According to HSE06, LaCuO3 [P21/c, no. 14] has a theoretical widest gap near the Fermi level of 2.750 eV and a theoretical gap between filled and empty levels of 2.750 eV.
According to HSE06, S substituting for P (site 3 of 5) in In4Al4P7As [P2] (1 in 14) has a theoretical widest gap near the Fermi level of 1.944 eV and a theoretical gap between filled and empty levels of 0.000 eV.
According to HSE06, a neutral vacant potassium site (Va(K)) in K2PtTe2 [C2/m, no. 12] (35-atom host supercell) has a theoretical widest gap near the Fermi level of 1.528 eV and a theoretical gap between filled and empty levels of 0.000 eV.
According to HSE12s, fluorine substituting for oxygen (F(O)) (4-fold site) in Mg2V2O7 [C2/m, no. 12] (1-in-21 replacement) has a theoretical widest gap near the Fermi level of 3.311 eV, a theoretical gap between filled and empty levels of 3.311 eV, a net spin moment of the cell of 1 μB and a largest spin moment on one atom of 0.972 μB.
According to TPSSh, Rb4CdP2 [R-3m] has a theoretical widest gap near the Fermi level of 1.392 eV and a theoretical gap between filled and empty levels of 1.392 eV.
According to LAK, Se substituting for S (site 1 of 3) in Ag2CdSiS4 [Pmn21] (1 in 16) has a theoretical widest gap near the Fermi level of 1.756 eV and a theoretical gap between filled and empty levels of 1.756 eV. Experimentally, undoped Ag2CdSiS4 (Pmn21) has a band gap of 2.56 eV (powder, diffuse reflectance).
At the HSE06 level, neutral interstitial oxygen (O(i)) in B5PAs2Sb2 [Imm2, no. 44] (50-atom host supercell) shows a theoretical widest gap near the Fermi level of 1.113 eV and a theoretical gap between filled and empty levels of 1.113 eV.
At the vdW-DF-C09 level, Li3TaO4 [I-43m, no. 217] shows a theoretical widest gap near the Fermi level of 4.427 eV and a theoretical gap between filled and empty levels of 4.427 eV. In the lab, Li3TaO4 (alloy, Fm-3m) shows a band gap of 4.65 eV.
According to HSE06, tin substituting for lead (Sn(Pb)) in PbClBr [Pnma, no. 62] (1-in-8 replacement) has a theoretical widest gap near the Fermi level of 3.921 eV and a theoretical gap between filled and empty levels of 3.921 eV.
At the HSE06 level, tin substituting for vanadium (Sn(V)) in Cs2AgVS4 [Fddd, no. 70] (Sn doping level: 16.7%) (remark: doubtful: the k-mesh, or the interpolation on it, may be too coarse) shows a theoretical widest gap near the Fermi level of 2.202 eV.
At the r²SCAN level, KH3O2 [P21/c, no. 14] shows a theoretical widest gap near the Fermi level of 5.165 eV and a theoretical gap between filled and empty levels of 5.165 eV.
At the HSE06 level, scandium substituting for cadmium (Sc(Cd)) in chalcopyrite CdSiAs2 (1-in-8 replacement) (remark: doubtful: the moment doesn't fit the electron count, so bands are partly filled on this k-mesh) shows a theoretical widest gap near the Fermi level of 1.221 eV, a theoretical gap between filled and empty levels of 0.000 eV, a net spin moment of the cell of 0.750 μB and a largest spin moment on one atom of 0.361 μB. When undoped CdSiAs2 (I-42d) is measured, the band gap is 1.52 eV.
At the LDA level, MgCdZn2Se4 [Pmm2, no. 25] shows a theoretical widest gap near the Fermi level of 0.961 eV and a theoretical gap between filled and empty levels of 0.961 eV.
At the r²SCAN+D3(BJ)-ATM level, beryllium substituting for lithium (Be(Li)) in LiB6C [Amm2, no. 38] (1-in-8 replacement) shows a theoretical widest gap near the Fermi level of 1.067 eV and a theoretical gap between filled and empty levels of 0.000 eV.
At the DD-r²SCANH level, cubic BAs [F-43m] shows a theoretical widest gap near the Fermi level of 1.890 eV and a theoretical gap between filled and empty levels of 1.890 eV. Measurements on it find a band gap of 1.82 eV (cubic (zinc blende), single crystal, 300 K, UV-visible absorption).
At the HSE06 level, neutral interstitial lithium (Li(i)) in GaAl6BN8 [F-43m, no. 216] (32-atom host supercell) (remark: doubtful) shows a theoretical widest gap near the Fermi level of 2.621 eV, a net spin moment of the cell of 0.500 μB and a largest spin moment on one atom of 0.138 μB.
According to HSE06, a neutral P vacancy (site 7 of 8) in InGaP2 [R3m] (48-atom cell) has a theoretical widest gap near the Fermi level of 0.364 eV and a theoretical gap between filled and empty levels of 0.000 eV. Experiment gives undoped InGaP2 (phase not stated) a band gap of 1.86 eV (lattice-matched to GaAs; varies with ordering).
According to DD-r²SCANH, La5GaTe8 [I-4, no. 82] has a theoretical widest gap near the Fermi level of 1.600 eV and a theoretical gap between filled and empty levels of 1.600 eV.
According to PBEsol, a neutral vacant oxygen site (Va(O)) (site 2 of 4) in ZnSnO3 [Pnc2, no. 30] (40-atom host supercell) has a theoretical widest gap near the Fermi level of 1.417 eV and a theoretical gap between filled and empty levels of 1.417 eV. Measurements on ZnSnO3 (phase not stated) find a band gap of 3.5 eV (1e+20 carriers per cm³).
At the mTASK level, rhodium substituting for tantalum (Rh(Ta)) in orthorhombic LaTaO4 (Rh doping level: 25%) (remark: doubtful) shows a theoretical widest gap near the Fermi level of 1.173 eV.
At the r²SCAN level, lead substituting for magnesium (Pb(Mg)) (site 1 of 2) in clinoenstatite-type MgGeO3 (Pb doping level: 8.33%) shows a theoretical widest gap near the Fermi level of 2.157 eV and a theoretical gap between filled and empty levels of 2.157 eV. Experiment gives undoped MgGeO3 (Pbca) an optical gap of 5.68 eV (polycrystal, 295 K, diffuse reflectance).
At the r²SCAN level, a neutral Cu interstitial in Y2ScN3 [Cmc21] (36-atom cell) shows a theoretical widest gap near the Fermi level of 1.063 eV and a theoretical gap between filled and empty levels of 0.000 eV.
According to AK13, a neutral vacant actinium site (Va(Ac)) in Na2AcYSe4 [P2/m, no. 10] (32-atom host supercell) has a theoretical widest gap near the Fermi level of 2.716 eV and a theoretical gap between filled and empty levels of 0.000 eV.
According to AM05, a neutral hafnium-on-titanium antisite defect (Hf(Ti)) in HfTiO4 [Pnc2, no. 30] (24-atom host supercell) has a theoretical widest gap near the Fermi level of 3.415 eV and a theoretical gap between filled and empty levels of 3.415 eV. As measured, HfTiO4 (orthorhombic, Pbcn) has an optical gap of 3.42 eV (nanostructure, nanocrystalline sputtered film, allowed indirect transition, optical transmission).